Computed values

We ran r²SCAN+rVV10 on Mg3AuAg2 (P4/mmm) (remark: doubtful: it includes the strain energy of another functional's geometry) and found that its ΔH_f is -0.35 eV atom⁻¹.

When Zr substituting for Ta in TaAs2 (C2/m) (10% Zr) is calculated with DFT-r2SCAN, the calculated E_LUMO − E_HOMO is 0.000 eV.

When YRhPO (P4/nmm) is calculated with PBEsol+DMFT, the highest long-lived on-site d-electron moment in the paramagnetic (PM) phase is 0.124 Bohr magnetons, the maximum instantaneous local moment of a d shell is 1.205 Bohr magnetons and the quasiparticle mass enhancement 1/Z is 1.108.

We ran DFT-r2SCAN on the Hf4AuZnN2 (11-20) surface (P-6m2) (slab thickness = 4.8 Å) and found that its DOS near E_F (about ±0.2 eV) is 0.615 states/eV per atom.

When the LaSbO4 (001) surface (I41/a) (slab thickness = 11.6 Å) is calculated with DFT-r2SCAN, the ionization energy is 7.40 eV.

We ran mBEEF on Y3Si (Pnma) and found that its DOS near E_F (about ±0.4 eV) is 1.058 states/eV per atom.

We ran r²SCAN+rVV10 on NiTiO3 (R3c) (remark: not the ground state) and found that its maximum spin magnetic moment on a single atom is 1.652 Bohr magnetons. In experiments on NiTiO3 (R-3), the ordered moment is 2.25 μB (for Ni).

When 1T-TiS2 (P-3m1) is calculated with rVV10, the DOS near E_F (about ±0.4 eV) is 0.255 states/eV per atom.

We ran r²SCAN0 on KV3O8 (P21/m) and found that its calculated largest spacing between adjacent energy levels near the Fermi level is 4.451 eV and its calculated E_LUMO − E_HOMO is 4.451 eV. Measurements on it find a band gap of 1.91 eV (powder, diffuse reflectance).

We ran DFT-r2SCAN on Pt5Ga3 (Pbam) and found that its bulk modulus K is 202 GPa.

When the Co4Al5Si (010) surface (C2/m) (slab thickness = 7.9 Å) is calculated with DFT-HSE06, the calculated band gap E_g is 0.00 eV.

When the YScPd2 (110) surface (P4/mmm) (slab thickness = 9.5 Å) is calculated with MS-PBEl (remark: doubtful: it includes the strain energy of another functional's geometry), the surface energy σ is 1.07 J m-2.

We ran DFT-PBEsol on the neutral Zn_Au defect (site 1 of 3) in Sr2Au4Zn3Ga (P-4m2) (supercell size: 30 atoms) and found that its DOS near E_F (about ±0.4 eV) is 0.438 states/eV per atom.

When the In2AlN2P (010) surface (Imm2) (slab thickness = 7.5 Å) is calculated with DFT (LDA), the E_vac − E_F is 4.28 eV.

When Mg4Cd6SeS3Te6 (C2) is calculated with DFT-HSE06, the volume is 30.8 Å3/atom.

When Ag substituting for Ni in Zr2Ti3Ni2 (C2/m) (1 in 8) is calculated with DFT-HSE06 (remark: doubtful: it includes the strain energy of another functional's geometry), the ΔE_sub is 1.70 eV.

When Si substituting for As in ScZr2As (Cmcm) (1 in 6) is calculated with SevenNet-0 (machine-learned potential), the ΔE_sub is 0.58 eV.

When CuInS2 (Pna21) is calculated with DFT (LDA) (remark: doubtful: it includes the strain energy of another functional's geometry), the ΔH_f is -0.56 eV atom⁻¹. In the lab, CuInS2 (I-42d) shows a formation enthalpy of -221.7 kJ/mol.

When Ti3Nb3GeSi2 (P-62m) is calculated with DFT-PBEsol, the volume is 15.7 Å3/atom.

When the PdSeI2 (100) surface (P-1) (slab thickness = 12.3 Å) is calculated with DFT-PBEsol, the average nearest-neighbor distance is 2.537 Å, the slab thickness d between the centres of the outermost atoms is 10.29 Å and the minimum nearest-neighbour distance is 2.374 Å.

We ran DFT-PBEsol on γ′-Ni3Al (Pm-3m) and found that its DOS near E_F (about ±0.4 eV) is 0.950 states/eV per atom, its spin polarization near E_F is -25.00 % and its maximum spin magnetic moment on a single atom is 0.256 Bohr magnetons. As measured, it has an ordered moment of 0.075 μB (cubic Cu3Au type (L1_2), for Ni, magnetisation).

We ran revTPSS on IrPd3Ge2Si2 (Pm) and found that its DOS near E_F (about ±0.4 eV) is 0.262 states/eV per atom.

We ran WC on the Hf_Ta defect (site 4 of 4) in Ta4Cr2C3 (P3m1) (site fraction 1/16) and found that its DOS near E_F (about ±0.4 eV) is 0.465 states/eV per atom.

When the Re_Zr defect in ZrO2 (Pca21) (site fraction 1/8) is calculated with DFT-r2SCAN (remark: doubtful), the ΔE_sub is 7.76 eV.